zinc indium sulfide Zn3In2S6 in P3m1
functional: PBE0
calculated widest band gap in the vicinity of the Fermi level: 1.522 eV
calculated E_LUMO − E_HOMO: 1.522 eV
observed: optical gap 2.74 eV (extrapolated as for an indirect gap, at room temperature, by diffuse reflectance, on a powder)

zinc-blende GaP in F-43m, (110) surface, 7.8 Å film
functional: LDA
ionisation energy: 5.5 eV
observed: ionisation energy 6.01 eV ((110) face)

sodium nickel oxide Na2NiO2 in Immm
functional: PBEsol
calculated widest band gap in the vicinity of the Fermi level: 0.588 eV
calculated E_LUMO − E_HOMO: 0.588 eV

As2Se3 in C2/m, neutral Se-on-As antisite (3-fold site), 30-atom cell, Se-rich
functional: PBE+D3(BJ)
defect formation energy: 0.8 eV

ordered Hg0.5Zn0.5S in P3m1, (11-20) slab, film thickness 7.9 Å
functional: PBEsol
average nearest-neighbor distance: 2.331 angstrom
slab thickness between the outermost nuclei: 6.612 angstrom
shortest interatomic distance: 2.246 angstrom

NaCl-type lutetium bismuthide, (001) slab, film thickness 18.4 Å
functional: LDA
electron work function: 4.3 eV

elpasolite Rb2NaCoF6
functional: rSCAN
magnetic moment: 0.4 μB/atom

In2CS in R3m, point defect Ti(In) (4-fold site), 1 in every 14 substituted
functional: PBEsol
largest local magnetic moment (spin contribution): 0.675 μ_B